Relaxed structures from a DFT study of interstitial C in Pb2ZrTiO6 (R3m)

They can include metastable forms and reference structures, such as a clean host or a free molecule. Learned potentials proposed many of the starting structures, and made any amorphous part.

A periodic cell (CO36Pb12Ti6Zr6, charge +2), relaxed in r2SCAN with forces of up to 0.28 eV/Å left:
61
Lattice="5.7339 -6.621 -4.7477 -2.867 8.2762 -4.7477 5.7339 6.621 4.7477" pbc="T T T"
O 4.101 2.437 -7.637
Ti 2.942 1.586 -6.256
Pb 5.866 3.279 -5.549
O 2.731 3.273 -5.314
O 4.33 5.736 -5.288
O 7.154 5.712 -5.287
O 1.459 5.815 -5.291
O 5.638 -1.736 -5.25
O 4.364 0.945 -5.244
Pb 0.172 3.317 -4.877
Pb 2.873 8.132 -4.843
Zr 5.774 -0.115 -3.998
Zr 3.03 4.846 -3.865
C 6.722 2.625 -3.453
O 3.061 -3.255 -2.857
O 7.25 -0.924 -2.852
O 1.294 4.153 -2.889
O 2.822 6.656 -2.924
O 4.211 8.946 -2.881
O 7.138 8.889 -2.853
O 4.249 -0.782 -2.834
O 7.018 3.763 -2.847
O 8.516 6.58 -2.803
O 1.347 8.931 -2.784
O 5.956 1.814 -2.749
O 4.296 3.92 -2.66
Pb 0.322 6.562 -2.644
Pb 5.893 6.811 -2.561
Pb 5.622 -3.352 -2.477
Pb 9.007 1.479 -2.53
Pb 2.868 1.612 -2.508
Ti 2.911 -1.667 -1.516
Ti 8.575 -1.688 -1.526
Ti 0.031 3.293 -1.539
Ti 2.956 8.237 -1.523
Ti 5.619 3.32 -1.256
O 2.809 9.908 -0.664
O 2.82 -0.045 -0.564
O 1.499 2.51 -0.621
O 1.526 7.216 -0.622
O 8.604 -0.073 -0.533
O 4.353 2.285 -0.468
O 10.139 2.331 -0.527
O 5.67 4.938 -0.457
O 4.311 7.446 -0.508
O 7.214 7.388 -0.532
O 4.352 12.329 -0.53
O 7.158 2.578 -0.413
Pb 11.374 -0.016 -0.062
Pb 8.65 4.879 -0.076
Pb 2.91 5.037 -0.082
Zr 2.795 1.615 0.794
Zr 8.554 1.643 0.823
Zr 5.835 6.593 0.846
Zr 2.992 11.559 0.787
O 2.973 3.361 1.874
O 7.267 5.615 1.883
O 4.254 5.781 1.924
O 5.813 8.333 1.901
O 4.286 10.538 1.923
Pb 5.691 3.38 2.256

A periodic cell (CO36Pb12Ti6Zr6, charge -2), relaxed in r2SCAN:
61
Lattice="5.7339 -6.621 -4.7477 -2.867 8.2762 -4.7477 5.7339 6.621 4.7477" pbc="T T T"
O 4.268 2.359 -7.605
Ti 2.857 1.667 -6.27
C 1.844 6.211 -5.511
O 2.757 3.333 -5.357
O 5.717 -1.66 -5.32
O 4.296 0.918 -5.272
O 7.202 5.801 -5.32
O 4.56 5.654 -5.143
Pb 5.749 3.453 -4.826
O 0.836 5.616 -4.679
Zr 5.744 0.041 -3.888
Zr 2.85 4.986 -3.902
Zr 8.642 4.976 -3.896
O 4.117 -0.778 -3.025
O 4.376 3.958 -2.928
O 7.069 4.108 -2.9
O 1.484 8.887 -2.903
O 7.241 8.992 -2.89
O 7.155 -0.996 -2.803
O 5.815 1.699 -2.771
O 1.467 3.881 -2.777
O 3.008 6.629 -2.753
O 8.655 6.689 -2.83
O 4.286 9.037 -2.766
Pb 5.617 -3.273 -2.545
Pb 2.885 1.799 -2.492
Pb 5.638 6.647 -2.488
Pb 8.671 1.689 -2.425
Pb -0.025 6.772 -2.449
Ti 8.595 -1.689 -1.488
Ti 2.914 -1.628 -1.528
Ti 0.038 3.324 -1.497
Ti 5.758 3.315 -1.527
Ti 2.882 8.292 -1.511
O 2.721 0.05 -0.59
O 8.581 0.011 -0.598
O 4.289 2.495 -0.571
O 10.015 2.486 -0.583
O 5.633 4.995 -0.638
O 2.83 9.923 -0.572
O 4.115 12.495 -0.634
O 1.418 2.486 -0.491
O 7.214 2.632 -0.527
O 1.487 7.402 -0.519
O 7.185 7.433 -0.547
O 4.302 7.477 -0.516
Pb 5.686 0.012 -0.162
Pb 0.107 -0.034 -0.098
Pb 8.612 4.994 -0.089
Pb 5.757 9.854 -0.05
Pb 2.843 4.977 -0.04
Zr 5.732 6.609 0.844
Zr 8.598 1.628 0.87
Zr 2.869 1.667 0.859
O 7.202 5.61 1.786
O 4.425 10.676 1.839
O 2.939 3.375 1.915
O 4.206 5.721 1.86
O 5.711 8.294 1.944
O 8.704 3.351 1.952
Pb 5.767 3.442 2.293

A periodic cell (CO36Pb12Ti6Zr6, charge -2), relaxed in r2SCAN with forces of up to 0.19 eV/Å left:
61
Lattice="5.7339 -6.621 -4.7477 -2.867 8.2762 -4.7477 5.7339 6.621 4.7477" pbc="T T T"
O 1.644 2.583 -7.587
O 2.983 0.097 -7.485
O 4.379 2.476 -7.408
Ti 2.83 1.64 -6.243
O 5.488 -1.445 -5.368
O 4.298 0.96 -5.166
O 2.99 3.305 -5.179
O 4.363 5.87 -5.193
O 1.353 5.811 -5.122
O 7.195 5.9 -5.111
Pb 5.499 3.181 -4.925
Pb 3.037 -1.703 -4.845
Zr 5.822 -0.009 -3.885
Zr 2.797 4.929 -3.915
Zr 8.532 4.919 -3.841
O 7.292 -0.959 -2.851
O -1.235 4.286 -2.912
O 4.479 4.26 -2.852
O 1.692 9.211 -2.874
O 4.262 -0.829 -2.849
O 5.665 1.758 -2.788
O 2.956 6.76 -2.846
Pb 5.724 -3.471 -2.656
O 1.557 -0.663 -2.72
O 7.205 4.041 -2.666
O 4.352 9.065 -2.731
Pb 3.005 1.426 -2.601
O 1.504 4.083 -2.631
Pb -0.241 6.537 -2.564
Pb 8.787 1.503 -2.493
Pb 5.494 6.479 -2.545
Ti 2.873 -1.685 -1.461
Ti 8.57 -1.729 -1.53
Ti 0.024 3.316 -1.525
Ti 5.781 3.291 -1.489
Ti 2.853 8.25 -1.516
O 1.302 1.858 -0.777
O 9.857 2.624 -0.614
O 4.188 2.667 -0.55
O 3.177 0 -0.506
O 8.663 0.051 -0.518
O 5.781 4.992 -0.509
O 4.324 7.521 -0.534
O 1.45 7.575 -0.503
O 7.185 7.57 -0.472
O 2.986 9.986 -0.522
O 4.302 12.587 -0.476
O 6.99 2.43 -0.367
Pb 2.817 4.73 -0.353
Pb 5.54 9.788 -0.163
Pb 5.674 -0.053 -0.092
C 1.234 3.034 0.043
Zr 2.833 1.63 0.841
Zr 8.583 1.652 0.874
Zr 5.758 6.566 0.854
O 5.512 8.448 1.78
O 8.626 3.469 1.91
O 3.17 3.349 2.143
O 4.326 5.867 2.092
Pb 5.603 3.161 2.225
Pb 5.554 6.375 4.495

A periodic cell (CO36Pb12Ti6Zr6, charge -1, atomic moments summing to 0.7 μB), relaxed in r2SCAN with forces of up to 0.21 eV/Å left:
61
Lattice="5.7339 -6.621 -4.7477 -2.867 8.2762 -4.7477 5.7339 6.621 4.7477" pbc="T T T"
O 4.267 2.338 -7.572
Ti 2.913 1.628 -6.23
O 3.944 6.161 -5.507
O 7.521 5.967 -5.414
O 5.759 -1.686 -5.283
O 4.287 0.771 -5.275
O 2.987 3.317 -5.329
O 1.344 5.589 -5.305
Pb 5.717 3.296 -4.862
Pb 2.944 -1.722 -4.787
Pb -0.004 3.459 -4.828
C 4.933 5.641 -4.74
Zr 5.759 -0.011 -3.86
Zr 2.88 4.964 -3.896
Zr 8.604 4.963 -3.902
O 7.411 -0.738 -2.953
O 1.364 3.927 -2.908
O 6.94 4.213 -2.936
O 4.294 -0.972 -2.815
O 5.772 1.719 -2.821
O 2.759 6.64 -2.828
O 8.483 6.71 -2.839
O 1.442 8.967 -2.839
O 4.189 8.981 -2.849
O 7.262 9.131 -2.844
Pb 5.443 -3.453 -2.592
O 4.159 3.843 -2.643
Pb 8.648 1.635 -2.491
Pb 2.834 1.849 -2.479
Pb 5.837 6.524 -2.542
Pb 0.092 6.779 -2.496
Ti 8.644 -1.654 -1.585
Ti 2.866 -1.653 -1.48
Ti -0.016 3.326 -1.495
Ti 5.695 3.298 -1.511
Ti 2.876 8.302 -1.507
O 8.786 0.057 -0.606
O 1.462 2.464 -0.553
O 7.2 2.491 -0.586
O 5.743 4.947 -0.577
O 1.418 7.382 -0.594
O 2.955 -0.101 -0.475
O 10.054 2.555 -0.483
O 4.196 7.374 -0.481
O 2.792 9.872 -0.499
O 4.406 12.286 -0.52
O 4.387 2.376 -0.423
O 7.232 7.519 -0.437
Pb 2.919 5.187 -0.165
Pb 5.531 0.158 -0.089
Zr 8.524 1.595 0.844
Zr 5.794 6.671 0.837
Zr 2.802 1.71 0.9
O 8.665 3.362 1.846
O 4.329 5.612 1.813
O 7.225 5.639 1.93
O 4.369 10.685 1.905
O 5.626 8.276 1.999
O 2.86 3.34 2.051
Pb 5.728 3.535 2.21
Pb 5.62 6.587 4.632

A periodic cell (CO36Pb12Ti6Zr6, charge -1, atomic moments summing to 0.7 μB), relaxed in r2SCAN with forces of up to 0.30 eV/Å left:
61
Lattice="5.7339 -6.621 -4.7477 -2.867 8.2762 -4.7477 5.7339 6.621 4.7477" pbc="T T T"
O 4.188 2.31 -7.676
Ti 2.872 1.582 -6.278
O 3.34 3.423 -5.461
O 4.247 0.665 -5.292
O 1.347 5.661 -5.245
O 7.036 5.737 -5.186
O 4.203 5.936 -5.219
O 5.628 -1.84 -4.979
Pb 2.87 -1.592 -4.849
Pb 0.086 3.345 -4.785
Pb 5.934 3.346 -4.796
C 2.403 2.829 -4.696
Zr 5.698 0.053 -3.874
Zr 8.656 4.92 -3.839
Zr 2.88 4.958 -3.829
O 5.707 1.783 -2.854
O 8.452 6.683 -2.888
O 4.178 -0.89 -2.753
O 7.135 -0.901 -2.775
O 7.005 4.19 -2.758
O 2.755 6.756 -2.836
O 4.101 9.154 -2.793
O 4.299 4.103 -2.726
O 1.366 9.003 -2.695
Pb 5.875 -3.045 -2.591
O 1.201 4.369 -2.601
Pb 0.177 6.777 -2.552
O 7.15 9.025 -2.64
Pb 2.786 1.648 -2.493
Pb 5.92 6.458 -2.49
Pb 8.645 1.672 -2.342
Ti 2.904 -1.666 -1.463
Ti 2.904 8.262 -1.479
Ti 8.617 -1.671 -1.431
Ti 5.672 3.259 -1.421
Ti 0.025 3.381 -1.444
O 7.146 6.993 -0.594
O 4.309 2.35 -0.474
O 10.058 2.303 -0.498
O 1.415 2.415 -0.532
O 7.137 2.451 -0.515
O 1.421 7.323 -0.509
O 4.237 7.417 -0.484
O 4.233 12.354 -0.508
O 2.779 -0.143 -0.399
O 8.469 -0.016 -0.444
O 5.544 4.817 -0.363
O 2.706 9.857 -0.424
Pb 0.158 -0.015 -0.097
Pb 5.903 -0.008 -0.078
Pb 2.891 5.069 -0.029
Zr 8.685 1.628 0.933
Zr 2.871 1.66 0.91
Zr 5.726 6.598 0.887
O 5.877 8.4 1.833
O 8.441 3.375 1.935
O 2.71 3.4 1.963
O 7.169 5.713 2.004
O 4.12 5.815 1.991
O 4.249 10.627 2.099
Pb 5.967 3.293 2.232

A periodic cell (CO36Pb12Ti6Zr6, charge +4), relaxed in HSE06:
61
Lattice="5.7339 -6.621 -4.7477 -2.867 8.2762 -4.7477 5.7339 6.621 4.7477" pbc="T T T"
O 4.184 2.416 -7.569
O 0.626 4.429 -7.088
C 1.431 3.498 -6.762
Ti 3.015 1.415 -6.36
O 2.247 3.499 -5.769
O 4.301 5.774 -5.301
O 7.145 5.784 -5.275
O 5.673 -1.677 -5.233
O 4.261 0.872 -5.187
O 1.378 6.162 -5.028
Pb 3.039 -1.529 -4.885
Pb 5.825 3.438 -4.812
Zr 8.602 4.991 -3.904
Zr 2.817 5.076 -3.922
Zr 5.78 0.13 -3.844
O 4.229 3.951 -2.978
O 1.31 4.026 -2.86
O 6.965 4.224 -2.875
O 1.449 8.896 -2.916
Pb 6.144 -2.882 -2.805
O 4.237 -0.971 -2.838
O 7.256 -0.864 -2.848
O 5.773 1.781 -2.771
O 8.596 6.667 -2.765
O 4.185 9.09 -2.815
O 2.931 6.626 -2.735
O 7.16 9.063 -2.749
Pb 8.842 1.632 -2.634
Pb 2.909 1.927 -2.476
Pb 5.721 6.526 -2.47
Pb 0.246 6.74 -2.511
Ti 8.677 -1.662 -1.492
Ti 5.716 3.319 -1.531
Ti 2.926 8.335 -1.484
Ti 2.887 -1.526 -1.397
Ti -0.009 3.392 -1.427
O 2.659 0.062 -0.597
O 4.258 2.479 -0.569
O 5.519 5.013 -0.647
O 4.325 12.35 -0.57
O 8.59 -0.01 -0.533
O 1.34 2.473 -0.469
O 10.014 2.471 -0.452
O 1.425 7.44 -0.546
O 7.226 7.381 -0.518
O 2.778 9.897 -0.477
O 7.091 2.679 -0.423
O 4.227 7.485 -0.413
Pb 0.15 0.282 -0.292
Pb 3.028 5.165 -0.161
Pb 5.622 -0.012 -0.102
Pb 5.5 9.83 0.174
Zr 8.396 1.587 0.611
Zr 5.869 6.559 0.843
Zr 2.881 1.702 0.907
O 7.258 5.403 1.81
O 4.274 5.685 1.917
O 2.858 3.389 1.961
O 5.656 8.215 2.017
O 4.251 10.593 1.97
Pb 5.732 3.461 2.28

A periodic cell (CO36Pb12Ti6Zr6, charge +3, net moment 1 μB), relaxed in HSE06 with forces of up to 0.13 eV/Å left:
61
Lattice="5.7339 -6.621 -4.7477 -2.867 8.2762 -4.7477 5.7339 6.621 4.7477" pbc="T T T"
O 4.245 2.312 -7.567
Ti 2.952 1.685 -6.316
O 5.81 -1.626 -5.434
O 2.834 3.353 -5.36
Pb 0.276 3.527 -5.301
O 1.359 5.778 -5.258
O 4.185 0.807 -5.22
O 7.13 5.824 -5.244
O 4.271 5.909 -5.24
O 4.571 -4.048 -5.011
Pb 5.814 3.158 -4.788
Pb 2.891 8.234 -4.766
C 5.683 -4.262 -4.48
Zr 5.723 -0.145 -3.988
Zr 8.549 4.871 -3.913
Zr 3.015 4.993 -3.823
O 4.18 -0.932 -2.852
O 7.274 -0.81 -2.868
O 5.672 1.638 -2.865
O 1.422 4.041 -2.941
O 4.375 3.991 -2.811
O 7.071 3.991 -2.836
O 8.473 6.648 -2.841
O 2.742 6.662 -2.782
O 4.196 8.937 -2.839
O 1.489 8.997 -2.834
O 7.074 8.967 -2.693
Pb 3.225 1.637 -2.57
Pb 8.284 1.473 -2.532
Pb 0.188 6.741 -2.54
Pb 5.938 6.715 -2.441
Pb 5.913 -3.134 -2.252
Ti 0.019 3.523 -1.971
Ti 2.897 -1.585 -1.527
Ti 8.706 -1.64 -1.501
Ti 5.752 3.354 -1.447
Ti 2.91 8.276 -1.428
O 2.798 0.013 -0.56
O 8.637 0.024 -0.584
O 2.836 9.911 -0.561
O 7.157 2.421 -0.533
O 4.213 2.49 -0.531
O 5.746 4.888 -0.501
O 4.217 7.381 -0.452
O 7.17 7.353 -0.491
O 1.38 7.537 -0.512
O 4.205 12.506 -0.536
O 1.064 2.507 -0.283
Pb 8.451 5.2 -0.142
Pb 3.003 14.53 -0.106
Pb 3.022 5.024 -0.04
Zr 8.514 1.576 0.913
Zr 5.739 6.784 0.944
Zr 2.959 1.645 0.953
O 7.201 5.648 1.867
O 4.256 5.655 1.906
O 4.363 10.741 1.862
O 2.719 3.368 1.962
O 8.471 3.238 2.075
O 5.706 8.347 2.112
Pb 5.914 3.472 2.202

A periodic cell (CO36Pb12Ti6Zr6, charge +2), relaxed in HSE06 with forces of up to 0.20 eV/Å left:
61
Lattice="5.7339 -6.621 -4.7477 -2.867 8.2762 -4.7477 5.7339 6.621 4.7477" pbc="T T T"
O 4.166 2.373 -7.57
Ti 2.937 1.685 -6.271
O 5.855 -1.591 -5.417
O 2.832 3.319 -5.294
Pb 0.239 3.506 -5.257
O 7.127 5.759 -5.264
O 4.227 0.817 -5.223
O 1.345 5.785 -5.195
O 4.311 5.898 -5.246
Pb 5.863 3.182 -4.782
C 5.179 -4.424 -4.616
Zr 5.739 -0.116 -3.97
Zr 8.594 4.892 -3.905
Zr 3.038 5.024 -3.848
O -1.235 4.216 -2.961
O 5.679 1.653 -2.861
O 4.222 8.984 -2.872
O 4.194 -0.926 -2.839
O 7.269 -0.79 -2.831
O 1.562 4.021 -2.81
O 4.42 4.007 -2.849
O 7.147 3.955 -2.81
O 8.487 6.648 -2.846
O 2.766 6.685 -2.771
O 1.446 9.042 -2.847
Pb 3.186 1.71 -2.61
Pb 8.303 1.479 -2.516
Pb 0.248 6.762 -2.509
O 6.948 8.847 -2.463
Pb 5.923 6.711 -2.421
Pb 5.927 -3.166 -2.333
Ti 0.069 3.548 -1.936
Ti 8.716 -1.657 -1.484
Ti 2.927 -1.603 -1.502
Ti 5.759 3.331 -1.45
Ti 2.977 8.287 -1.449
O 2.725 0.015 -0.553
O 4.139 2.51 -0.566
O 9.999 2.726 -0.616
O 2.885 9.914 -0.558
O 4.235 12.466 -0.564
O 8.669 -0.003 -0.536
O 7.077 2.341 -0.502
O 5.735 4.852 -0.483
O 4.294 7.419 -0.485
O 1.435 7.563 -0.494
O 7.25 7.25 -0.436
O 0.668 2.444 -0.231
Pb 8.467 5.194 -0.117
Pb 3.049 14.549 -0.114
Pb 5.861 0.072 -0.021
Pb 3.02 4.998 -0.028
Zr 2.9 1.629 0.917
Zr 8.711 1.594 0.907
Zr 5.76 6.755 0.959
O 2.69 3.39 1.896
O 7.204 5.608 1.886
O 4.249 5.677 1.911
O 5.779 8.379 2.023
O 8.545 3.228 2.072
Pb 5.978 3.417 2.194

A periodic cell (CO36Pb12Ti6Zr6, charge +1, net moment 1 μB), relaxed in HSE06 with forces of up to 0.16 eV/Å left:
61
Lattice="5.7339 -6.621 -4.7477 -2.867 8.2762 -4.7477 5.7339 6.621 4.7477" pbc="T T T"
O 4.144 2.397 -7.573
Ti 2.931 1.667 -6.262
O 5.854 -1.569 -5.408
O 2.814 3.302 -5.279
O 7.129 5.749 -5.266
O 4.231 0.815 -5.226
Pb 0.199 3.491 -5.234
O 1.335 5.764 -5.185
O 4.339 5.918 -5.198
Pb 5.883 3.202 -4.776
C 5.145 -4.435 -4.581
Zr 5.752 -0.102 -3.945
Zr 8.617 4.927 -3.908
Zr 3.014 5.014 -3.871
O 5.659 1.664 -2.853
O 4.414 4.01 -2.864
O -1.228 4.223 -2.945
O 4.227 8.979 -2.875
O 4.214 -0.96 -2.848
O 7.279 -0.787 -2.83
O 1.567 3.998 -2.765
O 7.155 3.961 -2.828
O 2.753 6.677 -2.774
O 8.485 6.665 -2.844
O 1.438 9.053 -2.844
Pb 3.164 1.741 -2.603
Pb 8.396 1.49 -2.498
Pb 0.248 6.745 -2.482
O 6.945 8.851 -2.453
Pb 5.831 -3.232 -2.405
Pb 5.904 6.716 -2.426
Ti 0.057 3.521 -1.885
Ti 8.686 -1.696 -1.481
Ti 2.91 -1.608 -1.478
Ti 5.768 3.328 -1.463
Ti 2.981 8.293 -1.467
O 9.96 2.751 -0.666
O 2.75 0.011 -0.553
O 8.659 0.003 -0.55
O 4.126 2.528 -0.57
O 2.902 9.916 -0.559
O 4.273 12.42 -0.57
O 7.072 2.349 -0.512
O 5.735 4.856 -0.496
O 4.301 7.424 -0.504
O 1.434 7.577 -0.494
O 7.254 7.249 -0.439
O 0.691 2.434 -0.232
Pb 8.513 5.173 -0.102
Pb 2.967 14.659 -0.131
Pb 5.918 0.064 -0.026
Pb 3.011 4.986 -0.019
Zr 2.889 1.627 0.91
Zr 8.79 1.614 0.876
Zr 5.762 6.732 0.946
O 2.71 3.398 1.899
O 7.215 5.609 1.887
O 4.248 5.692 1.906
O 5.76 8.368 1.995
O 8.526 3.231 2.062
Pb 6.007 3.395 2.195

A periodic cell (CO36Pb12Ti6Zr6), relaxed in HSE06 with forces of up to 0.36 eV/Å left:
61
Lattice="5.7339 -6.621 -4.7477 -2.867 8.2762 -4.7477 5.7339 6.621 4.7477" pbc="T T T"
O 4.259 2.498 -7.63
O 1.568 2.574 -7.477
Pb 3.175 4.748 -7.26
Ti 2.847 1.636 -6.197
C 1.275 5.336 -5.573
O 5.795 -1.642 -5.292
O 4.345 0.768 -5.309
O 4.223 5.889 -5.322
O 3.2 3.203 -5.21
O 7.048 5.767 -5.209
Pb 5.665 3.205 -4.826
O 1.25 6.33 -4.791
Zr 2.896 4.932 -3.868
Zr 8.564 4.954 -3.914
Zr 5.639 -0.068 -3.823
O 7.254 -0.809 -2.877
O 5.734 1.757 -2.898
O -1.25 4.206 -2.914
O 4.535 4.197 -2.896
O 8.697 6.734 -2.874
O 4.272 9.133 -2.898
O 7.227 4.021 -2.795
O 1.485 4.11 -2.773
O 1.566 9.031 -2.835
O 4.232 -0.915 -2.736
O 3.129 6.697 -2.749
Pb 2.622 1.642 -2.516
Pb 8.405 1.639 -2.492
Pb 5.604 6.548 -2.475
Pb -0.211 6.523 -2.401
Ti 2.766 -1.585 -1.603
Ti 8.653 -1.683 -1.487
Ti -0.026 3.316 -1.51
Ti 5.693 3.288 -1.523
Ti 2.807 8.198 -1.534
O 2.619 0.166 -0.623
O 7.105 2.394 -0.623
O 4.303 2.564 -0.55
O 10.012 2.556 -0.591
O 5.83 4.973 -0.555
O 3.031 9.94 -0.567
O 4.203 12.535 -0.615
O 8.532 -0.001 -0.527
O 1.382 2.589 -0.507
O 1.529 7.471 -0.502
O 7.243 7.504 -0.498
O 4.41 7.554 -0.53
Pb 8.399 4.922 -0.152
Pb 6.064 0.05 -0.095
Pb 2.648 4.888 -0.072
Pb 5.544 9.741 -0.112
Pb 0.191 -0.043 -0.044
Zr 2.981 1.607 0.836
Zr 8.726 1.665 0.863
Zr 5.625 6.572 0.884
O 8.284 3.465 1.675
O 7.268 5.865 1.813
O 2.756 3.393 1.893
O 5.806 8.389 1.883
O 4.224 5.727 1.973
Pb 5.924 3.139 2.237

A periodic cell (CO36Pb12Ti6Zr6, charge -1, net moment 1 μB), relaxed in HSE06 with forces of up to 0.22 eV/Å left:
61
Lattice="5.7339 -6.621 -4.7477 -2.867 8.2762 -4.7477 5.7339 6.621 4.7477" pbc="T T T"
O 4.285 2.426 -7.621
O 1.57 2.614 -7.462
Ti 2.854 1.635 -6.212
C 1.258 5.271 -5.553
O 5.819 -1.642 -5.293
O 4.33 0.762 -5.306
O 4.225 5.888 -5.346
O 3.194 3.202 -5.218
O 7.041 5.765 -5.2
Pb 5.645 3.241 -4.824
O 1.268 6.368 -4.774
Zr 5.65 -0.054 -3.856
Zr 8.568 4.943 -3.904
Zr 2.859 4.95 -3.895
O 7.282 -0.778 -2.898
O 5.746 1.762 -2.908
O -1.241 4.202 -2.916
O 4.523 4.211 -2.901
O 8.669 6.725 -2.875
O 1.569 9.029 -2.872
O 4.273 9.13 -2.878
O 7.215 4.029 -2.801
O 1.467 4.095 -2.794
O 3.121 6.715 -2.791
O 4.255 -0.909 -2.749
Pb 5.846 -3.428 -2.469
Pb 2.643 1.612 -2.489
Pb 8.398 1.594 -2.485
Pb 5.575 6.52 -2.469
Pb -0.175 6.543 -2.426
Ti 2.83 -1.633 -1.583
Ti 8.661 -1.693 -1.501
Ti -0.022 3.299 -1.502
Ti 5.694 3.281 -1.52
Ti 2.833 8.217 -1.505
O 2.622 0.161 -0.632
O 7.121 2.416 -0.621
O 4.312 2.543 -0.562
O 10.027 2.566 -0.569
O 5.835 4.963 -0.553
O 2.986 9.946 -0.585
O 4.176 12.553 -0.615
O 8.55 0.005 -0.538
O 1.423 2.602 -0.516
O 1.501 7.485 -0.529
O 4.338 7.459 -0.527
O 7.234 7.508 -0.508
Pb 0.217 -0.079 -0.074
Pb 5.969 0.012 -0.052
Pb 2.655 4.876 -0.072
Pb 8.381 4.922 -0.142
Pb 5.656 9.867 -0.109
Zr 8.71 1.634 0.849
Zr 2.937 1.624 0.864
Zr 5.642 6.604 0.887
O 8.316 3.45 1.687
O 7.283 5.842 1.8
O 2.829 3.414 1.89
O 5.827 8.359 1.947
O 4.259 5.739 1.992
Pb 5.919 3.165 2.236
